First-principles data

| Formula | Symmetry | System | Functional | Remark | Result | experiment |
|---|---|---|---|---|---|---|
| Se | C2221, orthorhombic | -3% uniaxial strain along [010] | HSE06+D3(BJ) | - | computed direct gap E_g,dir 2.077 eV; orientationally averaged effective hole mass (harmonic average) 0.808 m_0 | unstrained Se (P3221): smallest direct gap = 1.95 eV (at an unstated temperature); unstrained Se (trigonal, P3121): hole mass = 1.4 m_e (density-of-states) |
| Sr4ZnCdSi4O2S12 | P-4, tetragonal | - | r2SCAN+D3(BJ)-ATM | - | computed direct gap E_g,dir 3.884 eV | - |
| As2S2Se | R-3m, rhombohedral | +1.5% biaxial strain in the (0001) plane | HSE06+D3 | - | computed direct gap E_g,dir 1.374 eV; orientationally averaged effective hole mass (harmonic average) 0.594 m_0; strain-induced change in total energy 4.260 meV atom⁻¹; mean biaxial stress (tension positive) 2.118 GPa | - |
| Mg5SSeTe3 | R3m, rhombohedral | -1.2% uniaxial strain along [1-100] | DFT-HSE06 | - | computed direct gap E_g,dir 2.453 eV; strain-induced change in total energy 0.595 meV atom⁻¹; axial stress under uniaxial loading (tensile positive) -0.514 GPa | - |
| Al2Ga3N3As2 | C2, monoclinic | +3% biaxial strain in the (001) plane | AM05 | - | computed direct gap E_g,dir 0.936 eV | - |
| Si2CO6 | C2, monoclinic | +1% biaxial strain in the (001) plane | r2SCAN+D3(BJ) | - | computed direct gap E_g,dir 7.258 eV | - |
| NiPt3O8 | P-3m1, trigonal | +0.75% biaxial strain in the (0001) plane | DFT-HSE06 | - | computed direct gap E_g,dir 2.103 eV | - |
| C16H4Cl4N4 | P-1, triclinic | +1% biaxial strain in the (010) plane | rVV10 | - | computed direct gap E_g,dir 1.555 eV | - |
| SrSnF6 | R-3m, rhombohedral | - | DFT (LDA) | - | computed direct gap E_g,dir 4.572 eV | - |
| Ba2TiSnO6 | P4/mmm | - | PBE0 | - | computed direct gap E_g,dir 4.270 eV | - |
| Cd3Hg2Se5 | R3m, rhombohedral | - | DFT-HSE06 | - | computed direct gap E_g,dir 0.583 eV | - |
| Al5InP2As4 | P3m1 | +2% uniaxial strain along [1-100], other dimensions held | GW (G0W0 from PBE) | - | computed direct gap E_g,dir 1.883 eV | - |
| AgAuCl4 | C2/m, monoclinic | - | HSE06+D3(BJ) | - | computed direct gap E_g,dir 2.028 eV; median optical excitation energy 6.556 eV | - |
| Sr2PbO4 | P21/c, monoclinic | - | DFT-r2SCAN | - | computed direct gap E_g,dir 1.923 eV | Sr2PbO4 (Pbam): optical gap = 1.75 eV (roughly, at room temperature, by diffuse reflectance, on a powder) |
| C4Br4S3 | P-1, triclinic | +1.5% biaxial strain in the (010) plane | DSH | - | computed direct gap E_g,dir 4.178 eV | - |
| C10H2F4O2S | P-1, triclinic | - | HSE06+D3 | - | computed direct gap E_g,dir 4.256 eV | - |
| SiC | P3m1 | - | DFT-HSE06 | - | computed direct gap E_g,dir 3.887 eV | SiC (cubic, F-43m): smallest direct gap = 6.0 eV (300 K) |
| Mg3Pb4S7 | R-3m | +1.5% shear strain between [1-100] and [0001] | DFT-HSE06 | - | computed direct gap E_g,dir 1.358 eV; strain-induced change in total energy 0.745 meV atom⁻¹; shearing stress (τ) 0.697 GPa | - |
| scrutinyite (PbO2) | - | -2.4% uniaxial strain along [100] | DFT-HSE06 | - | computed direct gap E_g,dir 0.176 eV | - |
| PbTi3O7 | P21/m, monoclinic | +3% uniaxial strain along [010], other dimensions held | DFT-r2SCAN | - | computed direct gap E_g,dir 2.755 eV | - |
| RbAlSe2O8 | P-3m1 | at 8 GPa | DFT-HSE06 | - | computed direct gap E_g,dir 5.439 eV; median optical excitation energy 13.54 eV | - |
| C23H11F5O2S2 | P-1, triclinic | at 1.5 GPa | r2SCAN+D3(BJ) | doubtful: the cell isn't fully relaxed | computed direct gap E_g,dir 1.706 eV | - |
| BaSnF6 | Fm-3m, cubic | +0.8% biaxial strain in the (111) plane | MS0 | - | computed direct gap E_g,dir 6.598 eV | - |
| normal spinel MgAl2O4 | - | -1% biaxial strain in the (110) plane | r2SCANh | - | computed direct gap E_g,dir 7.176 eV | - |
| KGaPbS4 | I-4, tetragonal | - | DD-r2SCANH | - | computed direct gap E_g,dir 3.075 eV | - |
| Ag2HfS2Se | C2/m, monoclinic | +2% uniaxial strain along [010], other dimensions held | mTASK | - | computed direct gap E_g,dir 2.104 eV | - |
| Cd3Zn3TeS3Se2 | Cm | - | GW (G0W0 from r2SCAN) | - | computed direct gap E_g,dir 1.932 eV | - |
| ZrTe | P63mc, hexagonal | - | DFT-HSE06 | doubtful: the gap is so narrow that the bands may be crossed or inverted | computed direct gap E_g,dir 0.366 eV | - |
| InGaZnO4 | R3m, rhombohedral | -1.5% biaxial strain in the (11-20) plane | DFT-HSE06 | - | computed direct gap E_g,dir 3.013 eV | unstrained InGaZnO4 (R-3m): band gap = 3.27 eV (powder, optical gap) |
| CaPbZn2O2S2 | P3m1, trigonal | on the lattice of SrPbZn2O2S2 | vdW-DF3-opt2 | - | computed direct gap E_g,dir 2.113 eV | - |
| MgCd2Zn3S6 | P3m1, trigonal | +2% biaxial strain in the (11-20) plane | DFT-HSE06 | - | computed direct gap E_g,dir 2.379 eV; orientationally averaged effective hole mass (harmonic average) 0.620 m_0; strain-induced change in total energy 5.998 meV atom⁻¹; mean biaxial stress (tension positive) 2.252 GPa | - |
| Ba2Ca2Sb2Se | I4/mmm, tetragonal | - | MN12-SX | - | computed direct gap E_g,dir 1.157 eV; orientationally averaged effective hole mass (harmonic average) 0.577 m_0 | - |